Simulation summary

With r2SCAN, we obtain for Ag2GaBSe4 (space group I-4) a volume of 22.0 Å³/atom.

Calculations on CrCoPt2 (space group P4/mmm) with r2SCAN yield a magnetic moment of 0.30 μB/atom.

Calculations on Lu3Rh2Cd (space group P4/mmm) with r²SCAN+rVV10 yield a volume of 20.1 Å³/atom.

With r2SCAN, we obtain for silver tin phosphide (Ag₃SnP₇) (space group P2₁/m) a magnetic moment of 0.00 μB/atom.

Calculations on Ca₈Ti₇SiO₂₄ (space group I4/m) with HSE06 yield a computed band gap of 3.82 eV.

Calculations on lithium thallium oxide (LiTl₃O₂) (space group P-1) with r2SCAN yield a formation energy of -0.91 eV/atom.

Calculations on Mo on Mn's site in 8-MnP4 (space group C2/c) with the study of a defect (r²SCAN, along one configuration coordinate) yield a width of the defect's emission band at half its height, at 300 K of 0.14 eV.

With r²SCAN+rVV10, we obtain for the (310) antiperovskite Tb₃AlC surface a surface energy of 1.50 J/m2.

Calculations on molybdenum ruthenium silicide (Mo₁₁RuSi₂₄) (space group P1) with r2SCAN yield a magnetic moment of 0.00 μB/atom.

Calculations on CuC₆N₄H₆ (space group P2₁/c) with r²SCAN+rVV10 yield a shear modulus of 4 GPa and a Young's modulus of 12 GPa.

Calculations on calcium aluminum germanide (Ca₂Al₂Ge₃) (space group C2/m) with r2SCAN yield an energy of the cheapest swap of two unlike atoms of 1.33 eV.

With r2SCAN, we obtain for C15 ZrFe2 (space group Fd-3m) a volume of 14.9 Å³/atom. In experiments on it, the volume is 14.83 Å³/atom (diffraction).